According to PBE, GaInO3 in No. 194 has a volume of 12 Å³ per atom. As measured, it has a volume of 11.42 Å³/atom (diffraction). At the PBE level, CoMn in No. 166 (same cell size and shape as CoAl) shows a theoretical band gap of 0.0 eV. According to PBEsol, NbW in No. 65 has a volume of 17 Å³ per atom. According to PBEsol, Rh2O3(III)-type indium oxide (shear strain of +0.75% between the [100] and [001] directions) has a lowest optical phonon at the zone centre (negative if imaginary) of 58.80 cm⁻¹. According to PBE, cubic zinc hexafluorozirconate (same cell size and shape as NiZrF6) has a shear modulus (Hill average) of 31.11 GPa, a Young's modulus (Hill average) of 83.75 GPa, an elastic constant C11 of 190.3 GPa, an elastic constant C12 of 40.85 GPa and an elastic constant C44 of 15.68 GPa. According to GLLB-SC, a sheet of In2TeSe has a mean electron effective mass of 0.20 electron masses. At the LDA level, Pb3HfNb2O9 in No. 65 shows a density of 9.533 g/cm³, a mean distance to the nearest neighbour of 2.167 Å, a lattice constant a of 5.722 Å, a lattice constant b of 17.06 Å, a lattice constant c of 4.032 Å and a mean distance from the Nb site to its 6 nearest neighbours of 2.006 Å. At the r2SCAN level, ordered InP0.2As0.8 in No. 8 shows a density of 5.382 g/cm³, a mean distance to the nearest neighbour of 2.611 Å, a lattice constant a of 14.23 Å, a lattice constant b of 4.293 Å, a lattice constant c of 10.51 Å and a β of the conventional cell of 119.5 °. According to TPSS, BaMnPBi in No. 139 has a largest spin moment on one atom of 3.510 μB. At the MACE-MPA-0 (machine-learned potential) level, Co2AgAl in P-6m2 shows a bulk modulus of 138 GPa. According to LDA, AlB5N6 in No. 38 (remark: doubtful) has a hole mass (harmonic mean over directions) of 1.159 m_e. At the HSE06@PBE level, CsRbAl2BrCl5 in Imm2 (on the lattice of CsRbTl2BrCl5) shows a theoretical band gap of 3.2 eV. According to PBEsol, Ba2TiSnO6 in P4/mmm (+3% uniaxial strain along [100]) has a lattice constant c of 4.041 Å, a density of 6.558 g/cm³, a mean distance to the nearest neighbour of 2.174 Å, a shortest distance from Ba to its first shell of neighbours of 2.851 Å, a longest distance from Ba to its first shell of neighbours of 2.952 Å and a mean transverse strain of -0.654 %. According to PBE, ordered Hg0.5Mg0.5Se in No. 186 (remark: doubtful: it includes the strain energy of another functional's geometry) has an energy relative to the P3m1 structure of 10.09 meV/atom. At the r²SCAN+rVV10 level, TiMoSTe3 in No. 156 (remark: doubtful: it includes the strain energy of another functional's geometry) shows a formation energy of -0.7 eV per atom. According to PBEsol, PbRuO4 in No. 113 (-1% biaxial strain parallel to (100)) has a lattice constant c of 6.579 Å, a density of 8.375 g/cm³, a mean distance to the nearest neighbour of 1.967 Å, a shortest distance from Ru to its first shell of neighbours of 1.921 Å, a longest distance from Ru to its first shell of neighbours of 1.988 Å and a strain normal to the (100) plane of 1.416 %. According to PBE, HfZrWC in No. 187 (same cell size and shape as HfTiWC) has a density of states within about 0.2 eV of the Fermi level of 0.826 states/eV per atom. According to PBEsol, Sc2CuSnN4 in No. 187 has a density of states within about 0.2 eV of the Fermi level of 0.422 states/eV per atom. At the PBE level, ZrTa3Nb4N8 in No. 156 (-1% biaxial strain parallel to (0001)) shows a volume of 11 Å³ per atom. According to WC, HfVO4 in P21/c (remark: doubtful: it includes the strain energy of another functional's geometry) has a formation energy of -3.0 eV per atom. At the r2SCAN level, InAlBN3 in No. 156 shows a hole mass (harmonic mean over directions) of 0.662 m_e. At the PBE level, BaAg2Se2 in No. 139 (+2% biaxial strain parallel to (001)) shows a lowest optical phonon at the zone centre (negative if imaginary) of 44.80 cm⁻¹. At the r2SCAN level, PbCdTe2 in R-3m (-2.4% uniaxial strain along [0001]) shows a lattice constant a of 4.497 Å, a lattice constant c of 21.32 Å, a density of 7.668 g/cm³, a mean distance to the nearest neighbour of 3.106 Å, a shortest distance from Te to its first shell of neighbours of 3.063 Å and a longest distance from Te to its first shell of neighbours of 3.234 Å. According to SevenNet-l3i5+D3(BJ) (machine-learned potential), AlBN2 in No. 187 has a volume of 12 Å³ per atom. At the RPBE level, HfNbTi2O8 in No. 6 (shear strain of +2.4% between the [100] and [010] directions) shows a net magnetic moment of 0.1 μB per atom. At the PET-MAD-S 1.6+D3(BJ) (machine-learned potential) level, In2GaAl3N6 in No. 8 (uniaxially strained by -1.2% along [100]) shows a volume of 12 Å³ per atom. According to MS2, a two-dimensional (2D) nanosheet of indium monosulfide (ε_biax = -0.75% in plane) has an ionization potential of 6.6 eV. According to AM05, Li2HgBi in F-43m has a lowest optical phonon at the zone centre (negative if imaginary) of 68.70 cm⁻¹. According to PBEsol, SnSi4C5 in P3m1 has a volume of 11 Å³ per atom. At the r²SCAN+rVV10 level, AgAu3O2 in No. 166 shows a volume of 17 Å³ per atom. At the PBEsol+D3(BJ) level, cubic diamond (carbon) (+3% biaxial strain parallel to (110)) (remark: without LO-TO splitting) shows a highest zone-center phonon frequency of 1294 cm⁻¹. Experiment gives unstrained C (diamond, Fd-3m) a highest zone-centre phonon of 1332 cm⁻¹ (single crystal, T2g, Raman). According to PW91+SOC, a two-dimensional (2D) nanosheet of ZrSnTe4 has a density of states within about 0.2 eV of the Fermi level of 0.350 states/eV per atom.